* Ba0.75Sr0.25MoO4 (I41/a), random alloy: r2SCAN volume per atom 16.2 Å³ per atom
* Ge$_{0.75}$Rh$_{0.25}$Se (Pnma), statistically disordered mixed crystal: r²SCAN+rVV10 (remark: The cell didn't keep the structure that is given, since its atoms moved up to 2.2 Å from their sites, so its values are those of a distorted form) volume per atom 21.3 Å³ per atom
* Sr$_2$MnGe$_2$OS$_6$ (P$\bar{4}$2$_1$m): r2SCAN volume per atom 23.6 Å³ per atom [expt.: volume = 23.42 Å³/atom (293 K, diffraction)]
* Ba$_2$V$_3$O$_9$ (P2$_1$): r²SCAN+U volume per atom 14.9 Å³ per atom [expt.: volume = 14.70 Å³/atom (diffraction)]
* (Bi$_{0.75}$Ir$_{0.25}$)$_2$Te$_3$ (R$\bar{3}$m), statistically disordered mixed crystal: r²SCAN+rVV10 volume per atom 32.3 Å³ per atom
* In$_2$Si$_{0.2}$Ge$_{1.8}$O$_7$ (C2/m), statistically disordered mixed crystal: r2SCAN volume per atom 12.8 Å³ per atom
* BiInS$_2$ (P3m1): r²SCAN+rVV10 volume per atom 29.4 Å³ per atom
* Pt$_{0.25}$Pd$_{0.75}$Ge (Pnma), statistically disordered mixed crystal: r2SCAN volume per atom 16.2 Å³ per atom
* BiNi2BP2O10 (P21/m): r²SCAN+U volume per atom 10.8 Å³ per atom [expt.: volume = 10.81 Å³/atom (293 K, diffraction)]
* Ga$_2$HfBr$_6$ (P$\bar{3}$1m): r²SCAN+rVV10 volume per atom 32.6 Å³ per atom
* BaCa$_3$Pt (I4mm): r²SCAN+rVV10 volume per atom 38.9 Å³ per atom
* Y$_5$W$_2$O$_{12}$ (C2/m): r²SCAN+U volume per atom 13.2 Å³ per atom
* CaYAu2Ga4 (Amm2): r2SCAN volume per atom 19.2 Å³ per atom
* Mn$_{0.25}$Sc$_{0.75}$CoSi (Pnma), statistically disordered mixed crystal: r2SCAN volume per atom 13.9 Å³ per atom
* Co$_2$FeAl$_{0.75}$Si$_{0.25}$ (Fm$\bar{3}$m), statistically disordered mixed crystal: r2SCAN volume per atom 11.2 Å³ per atom
* Ge$_{0.633}$Pt$_{0.367}$Te (Fm$\bar{3}$m), statistically disordered mixed crystal: r²SCAN+rVV10 volume per atom 23.6 Å³ per atom
* Bi1.5In0.5Se3 (R-3m), random alloy: r²SCAN+rVV10 volume per atom 28.2 Å³ per atom
* Ag$_2$MgGeSe$_4$ (I$\bar{4}$): r²SCAN+rVV10 volume per atom 25.4 Å³ per atom
* CaSrO (Ca fraction 0.492) (Fm$\bar{3}$m), statistically disordered mixed crystal: r2SCAN volume per atom 15.5 Å³ per atom
* InGaP (In fraction 0.246) (F$\bar{4}$3m), statistically disordered mixed crystal: r²SCAN+rVV10 volume per atom 21.3 Å³ per atom
* Cu$_2$HgGe$_{0.733}$Sn$_{0.267}$S$_4$ (I$\bar{4}$2m), statistically disordered mixed crystal: r2SCAN volume per atom 20.3 Å³ per atom
* Lu$_{0.5}$Tb$_{0.5}$VO$_4$ (I4$_1$/amd), statistically disordered mixed crystal: r2SCAN volume per atom 13.1 Å³ per atom
* Cr$_2$VTe$_4$ (C2/m): r2SCAN volume per atom 25.1 Å³ per atom
* Sr-åkermanite (strontium magnesium disilicate) (P$\bar{4}$2$_1$m): r2SCAN volume per atom 13.8 Å³ per atom [expt.: volume = 13.81 Å³/atom (293 K, diffraction)]